L11 PtCu in R-3m, No. 166
functional: DFT-r2SCAN
cell parameter a: 2.716 angstrom
c-axis lattice parameter: 12.79 angstrom
experiment: a = 2.7, c = 12.9 Å (L1_1 (rhombohedral, ordered))

Hf3Zr2Se10, tin replacing zirconium (Sn_Zr) in a sheet, 1 out of 4
functional: DFT-r2SCAN
cell parameter a: 3.804 angstrom
b-axis length: 16.53 angstrom
separation of the outermost nuclei along the surface normal: 3.148 angstrom
average nearest-neighbor distance at the 6-coordinate dopant site: 2.714 angstrom
relative variation of the area per atom: 0.350 %

KAuO2 (potassium aurate) in Cmcm, No. 63, (100) surface, 10.8 Å thin film
functional: TASK
valence band maximum below the vacuum level: 3.6 eV

Mg2PdGa3 (10-10) in P63/mmc, No. 194, 13.6 Å thin film
functional: r²SCAN+D3(BJ)
density of states N(E) averaged over approximately EF ± 0.2 eV: 0.248 states/eV per atom

CaPbO3 (calcium metaplumbate) in Pnma, No. 62, (100) surface, 5.9 Å thin film
functional: DFT-HSE06
average nearest-neighbour interatomic distance: 2.109 angstrom
distance between the top and bottom atomic planes of the slab: 4.881 angstrom
separation of the closest pair of atoms: 2.018 angstrom

CoNi3B4 in Cm, No. 8
functional: SevenNet-l3i5 (machine-learned potential)
E_form: -0.3 eV per atom

Ta3Mo2Fe in P4/mmm, No. 123
functional: DFT-PBEsol
density of states N(E) averaged over approximately EF ± 0.2 eV: 0.676 states/eV per atom
spin polarisation of the electronic states near the Fermi level: 16.32 %
maximum site-projected spin moment: 0.956 μ_B

Rb2Pt4Se3S3 in P1, No. 1
functional: DFT (LDA)
theoretical E_gap: 1.0 eV

HfCoSi2 (001) in Cmcm, No. 63, 13.6 Å thin film
functional: DFT-r2SCAN
electron work function: 4.5 eV

Nb5V (010) in C2/m, No. 12, 6.8 Å thin film
functional: DFT-HSE06
electron work function: 4.7 eV

Ti3S in Cmcm
functional: HSE12
density of states N(E) averaged over approximately EF ± 0.2 eV: 0.326 states/eV per atom

Ca3CoRhO6 in R-3c, No. 167, neutral calcium-on-cobalt antisite (Ca_Co), 44-atom supercell
functional: DFT-PBEsol
remark: doubtful: the run may have ended in a false, metastable or unconverged electronic or spin state
density of states N(E) averaged over approximately EF ± 0.4 eV: 0.458 states/eV per atom
spin polarisation of the electronic states near the Fermi level: -40.01 %

Ta3Ni in Pm-3n, No. 223, neutral nickel vacancy defect (Vac_Ni), 32-atom supercell
functional: HSE12
density of states N(E) averaged over approximately EF ± 0.4 eV: 0.664 states/eV per atom

In2Ga2AsSb3 (11-20) in P3m1, No. 156, 11.0 Å thin film
functional: DFT-r2SCAN
valence band maximum below the vacuum level: 4.9 eV

RhTeCl in C2/m, No. 12, 2D sheet, thickness of 2 layers
functional: r²SCAN+D3(BJ)
average nearest-neighbour interatomic distance: 2.528 angstrom
separation of the outermost nuclei along the surface normal: 8.530 angstrom
average spacing between neighboring layers: 5.781 angstrom

Mn2PAs in Pmn21, No. 31, neutral phosphorus-on-manganese antisite (P_Mn) (site 2 of 2), 32-atom supercell
functional: DFT-PBEsol
mean radial shift ⟨Δr⟩ of the defect's first neighbours (negative if inward): 0.035 angstrom
max. displacement of host atoms: 0.417 angstrom

La2NiN2 in Fmmm
functional: DFT-r2SCAN
atomic volume: 17 Å³/atom

Mg2Cd3Te5 (100) in Imm2, No. 44, 4.6 Å thin film
functional: DFT-r2SCAN
γ_surf: 0.3 J/m^2

MgRuCoGe (110) in F-43m, No. 216, 18.8 Å thin film
functional: optB86b-vdW
remark: doubtful: it includes the strain energy of another functional's geometry
γ_surf: 1.8 J/m^2

KNa2P in Fm-3m
functional: DFT (LDA)
electron band mass: 0.10 mₑ

MgBe2Zn2S5 in R3m, No. 160
functional: DFT-PBEsol
single-crystal elastic constant C13: 46.52 GPa
single-crystal elastic constant C33: 165.5 GPa
single-crystal elastic constant C44: 23.26 GPa
νH: 0.318
longitudinal wave speed cL in a polycrystal: 6.249 km/s
speed of sound (shear waves, polycrystal): 3.229 km/s

Ba2Mn2As2N in C2/m
functional: MACE-MPA-0 (machine-learned potential)
atomic volume: 22 Å³/atom

AgC2S2O6F6 in P-1
functional: r²SCAN+D3(BJ)
atomic volume: 14 Å³/atom
experiment: volume 13.86 Å³/atom (293 K, diffraction)

Ba2TaS2Se2 in I4/mmm, No. 139
functional: r²SCAN+rVV10
E_form: -1.9 eV per atom

Fe2O3 (iron(III) oxide) in R-3c, No. 167, tellurium replacing iron (Te_Fe), 1 out of 16
functional: DFT-r2SCAN
remark: doubtful
density of states N(E) averaged over approximately EF ± 0.4 eV: 0.346 states/eV per atom
spin polarisation of the electronic states near the Fermi level: -97.46 %
M_tot per cell: 72 μ_B
maximum site-projected spin moment: 4.033 μ_B

Au4Cu5Zn, (100) thin film, thickness ≈ 13 Å, indices referred to the ordered cell, Pt substituted for the outermost Au
functional: DFT-HSE06
density of states N(E) averaged over approximately EF ± 0.2 eV: 0.241 states/eV per atom

L21 MgNi2Sb (110), 8.6 Å thin film
functional: r²SCAN+rVV10
remark: doubtful
density of states N(E) averaged over approximately EF ± 0.2 eV: 0.496 states/eV per atom

VMo2TaS8 in Imm2, neutral Ta-on-Mo antisite, 24-atom cell
functional: r²SCAN+D3(BJ)
mean radial shift ⟨Δr⟩ of the defect's first neighbours (negative if inward): 0.022 angstrom
max. displacement of host atoms: 0.024 angstrom

Ca2ScIn3O8 in Cm, No. 8
functional: SevenNet-0 (machine-learned potential)
energy of mixing ΔE_mix (reference states: CaSc2O4 and CaIn2O4, both in space group Cmcm): 6.508 meV/atom

Al7P2As3Sb2 in R3m, No. 160, neutral aluminum vacancy defect (Vac_Al) (site 4 of 7), 56-atom supercell
functional: DFT-PBEsol
remark: doubtful: the moment doesn't fit the electron count, so bands are partly filled on this k-mesh
M_tot per cell: 0.691 μ_B
maximum site-projected spin moment: 0.142 μ_B

Ni4Si in I4/m, (110) surface, 15.3 Å film
functional: WC
density of states N(E) averaged over approximately EF ± 0.2 eV: 1.223 states/eV per atom

CsRb3TeSSe4 in Cm, No. 8
functional: DFT-HSE06
E_form: -0.9 eV per atom